Calculated properties

| formula | symmetry | system | theory | remark | result | observed |
|---|---|---|---|---|---|---|
| ScSn2 | Cmcm, orthorhombic | - | HSE | - | volume per atom 23.5 Å3/atom | - |
| Ti2AuC | R-3m, rhombohedral | - | r²SCAN+SOC | - | volume per atom 13.8 Å3/atom | - |
| SrRuP | P4/nmm, tetragonal | -0.8% biaxial strain in the (001) plane | r²SCAN | - | density of states N(E) averaged over approximately EF ± 0.2 eV 0.506 states/eV per atom; total energy per atom referenced to zero strain 1.689 meV per atom; ⟨σ∥⟩ (tension positive) -1.462 GPa | - |
| CrWSb4 | I422 | - | HSE | - | density of states N(E) averaged over approximately EF ± 0.4 eV 0.454 states/eV per atom; spin polarisation near the Fermi level 7.33 %; largest local spin magnetic moment μ_spin 3.684 μ_B; formation energy referenced to the I4/mcm phases of CrSb2 and WSb2 -9.707 meV per atom | - |
| CrCdInF6 | P312, trigonal | - | DFT-LDA | doubtful: it relaxed to a cell whose proportions differ from the given one's by over 8% | volume per atom 15.8 Å3/atom | - |
| Cd2SiGePAs3 | P1, triclinic | on the lattice of Zn2SiGePAs3 | DFT-LDA | - | theoretical band gap Eg 0.98 eV | - |
| SnBi4S7 | P-3m1 | -1.2% uniaxial strain along [11-20] | vdW-DF2 | - | theoretical Eg^dir 0.722 eV | - |
| delta′-dititanium nitride | - | - | TM | - | volume per atom 12.6 Å3/atom | volume = 12.58 Å³/atom (diffraction) |
| CsRbK2Au2Sb2 | Pm, monoclinic | - | GGA-PBEsol | doubtful | mean clamped-ion dielectric constant 7.699; orientationally averaged refractive index in the long-wavelength limit 2.775 | - |
| Cd4PbS4Se | R3m, rhombohedral | - | WC | - | me* 0.21 m0 | - |
| Sc2HfTe4 | Cmmm, orthorhombic | -1% biaxial strain in the (001) plane | WC | - | density of states N(E) averaged over approximately EF ± 0.2 eV 0.601 states/eV per atom | - |
| Rb2ZnGeTe4 | I-42m, tetragonal | - | MS2 | doubtful: it includes the strain energy of another functional's geometry | E_form -0.62 eV per atom | - |
| Ta4Ni3 | P6/mmm | - | GGA-PBEsol | - | volume per atom 14.3 Å3/atom | - |
| GaAl3As4 | Pmm2 | - | r²SCAN | - | volume per atom 22.9 Å3/atom | - |
| CaSc2TiO6 | R-3, rhombohedral | - | SevenNet-0 (machine-learned potential) | - | E_form -3.31 eV per atom | - |
| TiZr2Al | I4/mmm, tetragonal | - | r²SCAN+SOC | - | E_form -0.26 eV per atom | - |
| TiNbCu3Al3 | P4mm, tetragonal | - | AM05 | - | density of states N(E) averaged over approximately EF ± 0.2 eV 0.623 states/eV per atom | - |
| CsKCaBrI3 | Imm2, orthorhombic | - | GGA-PBEsol | - | E_form -1.80 eV per atom | - |
| TiNbAu | P-3m1 | - | OFR2 | - | volume per atom 16.6 Å3/atom | - |
| BaSrCuZn | R3m, rhombohedral | on the lattice of BaSrPtZn | DFT-LDA | - | density of states N(E) averaged over approximately EF ± 0.2 eV 0.736 states/eV per atom | - |
| MgCd2ZnSO3 | Pm, monoclinic | +1.6% uniaxial strain along [010] | r²SCAN+rVV10 | - | total energy per atom referenced to zero strain 0.993 meV per atom; uniaxial stress (tension positive) 1.275 GPa | - |
| BaSiP2O8 | C2/m, monoclinic | at 1.5 GPa | r²SCAN+D4 | - | volume per atom 12.1 Å3/atom | - |
| Ca2Au3Ga | Cm, monoclinic | - | HSE | - | density of states N(E) averaged over approximately EF ± 0.2 eV 0.432 states/eV per atom | - |
| KYSeTe | R3m, rhombohedral | - | GGA-PBEsol | - | theoretical Eg^dir 2.115 eV | - |
| In5GaAl2O12 | P1 | - | r²SCAN | - | lattice constant a 6.094 Å; b lattice parameter 6.118 Å; c-axis lattice parameter 6.148 Å; ρ_calc 6.451 g/cm^3; avg. NN distance rNN 1.969 Å; minimum first-shell distance around O 1.890 Å | - |
| cinnabar-type cadmium(II) telluride | - | +2.4% biaxial strain in the (10-10) plane, other dimensions held | PET-MAD-S 1.6 (machine-learned potential) | without LO-TO splitting | highest-frequency Γ mode without LO–TO splitting 141 1/cm | unstrained CdTe (F-43m): highest zone-centre phonon = 141 cm⁻¹ (Raman scattering) |
| CsRbBr2F2 | I4mm, tetragonal | at 3 GPa | GGA-PBEsol | - | lowest optical phonon frequency at Γ (imaginary shown as negative) 33.30 1/cm; mean clamped-ion dielectric constant 3.139; orientationally averaged refractive index in the long-wavelength limit 1.772; birefringence (ne − no) 0.440 | - |
| Ba6Se3Te2S | C2/m | - | HSE | - | E_form -2.19 eV per atom | - |
| GeC2O4 | C2/c | - | HLE17 | doubtful | me* 4.65 m0 | - |
| SrLaAu2P2 | P-3m1, trigonal | -1.2% uniaxial strain along [11-20] | GGA-PBEsol | - | density of states N(E) averaged over approximately EF ± 0.2 eV 0.367 states/eV per atom; total energy per atom referenced to zero strain 1.421 meV per atom; uniaxial stress (tension positive) -1.704 GPa | - |
| AlInGa2S4Se2 | P1, triclinic | +2.4% uniaxial strain along [010], other dimensions held | GGA-PBEsol | - | total energy per atom referenced to zero strain 2.239 meV per atom; uniaxial stress (tension positive) 1.235 GPa | - |
| TeSbBr | P3m1, trigonal | - | rev-vdW-DF2 | - | lowest optical phonon frequency at Γ (imaginary shown as negative) 74.56 1/cm; average κL at room temperature 2.200 W/(m K); phonon thermal conductivity κph in the plane normal to c at room temperature 2.860 W/(m K); lattice thermal conductivity in the c direction at room temperature 0.880 W/(m K); κl,avg (300 K, no isotope scattering) 2.217 W/(m K) | - |